First-principles data

mBEEF run on rhombohedral LiAuF2 (space group No. 166) finished: directional harmonic mean hole mass ⟨1/m_h*⟩⁻¹ = 0.567 m₀
HSEsol run on β-oxygen, (0001) in-plane biaxial strain of +1% finished: highest spin magnetic moment among all atomic sites = 0.830 μB
MS-PBEl run on YO2 (space group I41/amd) finished: volume = 18.0 A^3/atom [experimental value: YO2 (P21/c): volume 17.16 Å³/atom (diffraction)]
r2SCAN run on monoclinic Hf5CrN6 (space group No. 12) (remark: not the ground state) finished: lattice parameter a = 5.485 Å, b-axis lattice constant = 9.512 Å, lattice parameter c = 5.479 Å, calculated density = 12.69 g/cc, mean nearest-neighbour (NN) spacing = 2.194 Å, lattice angle β of the conventional cell = 109.7 °
PBEsol run on tetragonal ordered Ba0.25Sr0.75S (space group No. 123) finished: single-crystal elastic constant C13 = 18.28 GPa, single-crystal elastic constant C33 = 116.9 GPa, single-crystal elastic constant C44 = 23.31 GPa, Poisson's ratio from the Hill-averaged bulk and shear moduli = 0.244, longitudinal sound speed in the polycrystalline material = 4.878 km s⁻¹, polycrystalline transverse sound velocity = 2.838 km s⁻¹
r2SCAN run on tetragonal Ag2AlTlS4 (space group No. 82) finished: average electron effective mass = 0.17 m₀
r2SCAN run on orthorhombic ordered Cs0.5Rb1.5PBr5 (space group No. 25), using the CsRb3P2Cl10 cell parameters finished: mean nearest-neighbour (NN) spacing = 2.709 Å, first-shell ⟨d⟩ at the Br site = 2.501 Å
PBEsol0 run on rhombohedral CSi5 (space group No. 155), biaxially strained by +1% in the (0001) plane, cell otherwise fixed finished: calculated band gap E_g = 1.46 eV
r2SCAN run on monoclinic LaZnSi2 (space group No. 11), uniaxial [100] strain of -0.75% finished: volume = 19.9 A^3/atom
PET-MAD-S 1.6 (machine-learned potential) run on tetragonal Sc4ZrN5 (space group No. 87), (100) in-plane biaxial strain of +1% finished: volume = 11.6 A^3/atom
MACE-MPA-0 (machine-learned potential) run on potarite (PdHg) (space group P4/mmm), +1.5% shear strain between [100] and [001] finished: lowest optical-branch frequency at the BZ center (negative for an imaginary mode) = 109.6 cm-1
HSE06+D3 run on orthorhombic (pentafluorophenyl)silver(I) (space group No. 63), [001], [100] shear strain component = +1.12% finished: mean nearest-neighbour (NN) spacing = 1.415 Å, d_min(F–first shell) = 1.330 Å, distance from F to its farthest first-shell neighbor = 1.345 Å